Computed values

[DFT-LDA] Ca2 H1 N2 (#15): near-Fermi-level density of states (DOS, window half-width ≈ 0.2 eV) = 0.336 states/eV per atom
[HSE06 hybrid DFT] Cs2 Hf1 Li2 Se4 (#21): calculated band-gap energy = 3.48 eV
[DFT (PBEsol)] Cd1 Mg4 S5 (#119): atomic volume = 23.0 A^3/atom
[GAM] Cd1 Cu2 In2 Se5 (#8): atomic volume = 28.1 A^3/atom
[HSE06 hybrid DFT] wolframite-type gallium tantalate, ε_[100] = +1%, uniaxial: calculated E_g^dir = 5.378 eV
[LDA+U] pyrite-type cobalt phosphosulfide: total (electronic + ionic) dielectric constant = 21.8
[WC] gallium monoxide (#216): enthalpy of formation = -1.10 eV/atom
[DFT (PBEsol)] Cu4 Hf1 Ru1 (#216): near-Fermi-level density of states (DOS, window half-width ≈ 0.2 eV) = 0.930 states/eV per atom, G_Hill = 67.38 GPa, polycrystalline Young's modulus (Hill) = 181.1 GPa, stiffness matrix element C11 = 306.8 GPa, stiffness matrix element C12 = 137.1 GPa, stiffness matrix element C44 = 57.72 GPa
[HSE06 hybrid DFT] Ca1 Se4 Sn3 (#221) (remark: doubtful: the run may have ended in a false, metastable or unconverged electronic or spin state): calculated band-gap energy = 0.21 eV
[HSE06 hybrid DFT] S2 Se6 Te2 Ti5 (#156), +1% (0001) biaxial strain: calculated band-gap energy = 0.00 eV
[DFT-LDA] Sc1 Sn1 Te1 (#129), +0.5% (001) biaxial strain (remark: without LO-TO splitting): highest-frequency Γ mode without LO–TO splitting = 202 cm^-1
[r2SCAN meta-GGA] Al2 As3 B3 Sb2 (#44), under an applied pressure of 4 GPa: atomic volume = 18.4 A^3/atom
[r2SCAN meta-GGA] Zr2CoSi2 (Immm): near-Fermi-level density of states (DOS, window half-width ≈ 0.2 eV) = 0.550 states/eV per atom
[r2SCAN meta-GGA] beta-tungsten: D_calc = 18.85 g/cc, mean NN distance = 2.604 Å, cell length a = 5.060 Å, avg. 1NN shell distance (W site) = 2.915 Å [measured: density = 19.1 g/cm³ (β (A15, Cr3Si type), pycnometric), a = 5.048 Å (β)]
[DFT (PBEsol)] Mn1 Nb1 O6 V1 (#1): atomic volume = 13.8 A^3/atom
[HSE06 hybrid DFT] Hf1 Ni1 P1 (#187), -1.2% (0001) biaxial strain: calculated band-gap energy = 0.00 eV
[HSE06+D3] tellurium dioxide (#26) (remark: without LO-TO splitting): highest-frequency Γ mode without LO–TO splitting = 828 cm^-1 [measured: TeO2 (P43212): highest zone-centre phonon = 786 cm⁻¹ (single crystal, 85 K, Raman scattering)]
[SevenNet-l3i5 (machine-learned potential)] Ir1 Ni1 Pt2 Ta2 Zn2 (#21): enthalpy of formation = -0.48 eV/atom
[HISS] K2 S2 Te1 (#36), keeping the Rb2TeS2 lattice: min. optical phonon freq. at Γ (imag. as negative) = 29.37 cm^-1
[SCAN] Al1 As1 Ga2 N2 (#156): calculated band-gap energy = 0.00 eV
[HSE06 hybrid DFT] Fe1 Pd1 Sc1 Zr1 (#139): calculated band-gap energy = 0.00 eV
[DFT (PBEsol)] Co3 Ir1 Pt8 (#12): bulk modulus B = 275 GPa
[DFT (PBEsol)] C3 Nb1 Ta1 Ti1 (#99): atomic volume = 10.7 A^3/atom
[DFT-LDA] Cd3Zn4S6Se (R3m): conduction-band effective mass = 0.11 m_0